In2Ge2Ga2TeSe5 [Amm2] by HISS -> density of states within about 0.4 eV of the Fermi level 0.216 states/eV per atom
TaNbNi [P4/nmm] by HISS -> density of states within about 0.4 eV of the Fermi level 0.647 states/eV per atom
Cu2ZnSnSe4 (CZTSe) [P-42m] by DFT-PBEsol -> density of states within about 0.4 eV of the Fermi level 0.198 states/eV per atom, highest zone-centre vibration of the computed cell 220.5 cm⁻¹
AlTe [Fm-3m] by hybrid DFT (HSE06) -> density of states within about 0.4 eV of the Fermi level 0.347 states/eV per atom
Hf8Ir2AgAu [I4/mmm] by HSEsol -> density of states within about 0.4 eV of the Fermi level 0.405 states/eV per atom, energy of mixing from Hf4IrAu and Hf4IrAg in the P4/mmm structure -1.713 meV/atom
MnRu2Sn [P4/mmm] by hybrid DFT (HSE06) -> density of states within about 0.4 eV of the Fermi level 0.355 states/eV per atom, spin polarisation near the Fermi level 34.88 %, highest zone-centre vibration of the computed cell 266.6 cm⁻¹, largest spin moment on one atom 4.185 μB; vs experiment: MnRu2Sn (Fm-3m): ordered moment 3.4 μB (for Mn, 15 K, neutron powder diffraction)
ordered Ta0.25Nb0.75Se2 [R3m] by vdW-DF3-opt2 -> density of states within about 0.4 eV of the Fermi level 0.706 states/eV per atom
Cu2HgSnSe2STe [Cm] by DFT (r2SCAN) -> density of states within about 0.4 eV of the Fermi level 0.122 states/eV per atom, highest zone-centre vibration of the computed cell 303.5 cm⁻¹, energy of mixing from Cu2HgSnSe3Te and Cu2HgSnS3Te in the Cm structure -3.723 meV/atom
Y2Zr4Pt5Rh [I4/mmm] by hybrid DFT (HSE06) -> density of states within about 0.4 eV of the Fermi level 0.521 states/eV per atom
MnCoAs4 [P2/m] by hybrid DFT (HSE06) -> density of states within about 0.4 eV of the Fermi level 0.106 states/eV per atom, spin polarisation near the Fermi level -36.18 %, largest spin moment on one atom 1.077 μB
BaPdZnGa [Cm] by DFT-PBEsol -> density of states within about 0.4 eV of the Fermi level 0.598 states/eV per atom
Sr8CoIrAu2 [I4/mmm] by HSEsol (remark: doubtful: the run may have ended in a false, metastable or unconverged electronic or spin state) -> density of states within about 0.4 eV of the Fermi level 0.517 states/eV per atom, spin polarisation near the Fermi level -0.07 %, energy of mixing from Sr4IrAu and Sr4CoAu in the P4/mmm structure 15.05 meV/atom
Nb4C3N [Fmm2] by optB86b-vdW -> density of states within about 0.4 eV of the Fermi level 0.676 states/eV per atom
IrRu [C2/m] by DFT-PBEsol -> density of states within about 0.4 eV of the Fermi level 0.938 states/eV per atom, highest zone-centre vibration of the computed cell 243.3 cm⁻¹, energy of mixing from Ru and Ir in the P63/mmc structure -79.77 meV/atom
Ag2Au2Al [C2/m] by vdW-DF-cx -> density of states within about 0.4 eV of the Fermi level 0.264 states/eV per atom
NiPtPd8Bi2 [C2/m], at 6 GPa by vdW-DF3-opt2 -> density of states within about 0.4 eV of the Fermi level 0.850 states/eV per atom
Yb2AgPtSb2 [P-4m2] by DFT-PBEsol (remark: doubtful) -> density of states within about 0.4 eV of the Fermi level 5.448 states/eV per atom
SrTaP2O8 [C2/m], -2% biaxial strain in the (001) plane by DFT-PBEsol -> density of states within about 0.4 eV of the Fermi level 0.401 states/eV per atom, energy relative to the unstrained cell 3.072 meV/atom, mean in-plane stress, positive in tension -1.884 GPa
Ba2Ga2AlSi [P-4m2] by hybrid DFT (HSE06) -> density of states within about 0.4 eV of the Fermi level 0.285 states/eV per atom, highest zone-centre vibration of the computed cell 264.5 cm⁻¹, energy of mixing from BaGaAl and BaGaSi in the P4/nmm structure 12.59 meV/atom
V3Zn6Al2Ga [C2/m] by hybrid DFT (HSE06) -> density of states within about 0.4 eV of the Fermi level 0.234 states/eV per atom
Si2CGe [P3m1] by HSEsol+SOC -> density of states within about 0.4 eV of the Fermi level 0.127 states/eV per atom
Li3Ag2HgAt6 [P31m], fixed Li3Ag2AuAt6 cell by rev-vdW-DF2 -> density of states within about 0.4 eV of the Fermi level 0.227 states/eV per atom
TiGeTe4 [P21212] by r²SCAN+SOC -> density of states within about 0.4 eV of the Fermi level 0.544 states/eV per atom
In2B5Sb7 [R3m] by DFT-PBEsol -> density of states within about 0.4 eV of the Fermi level 0.209 states/eV per atom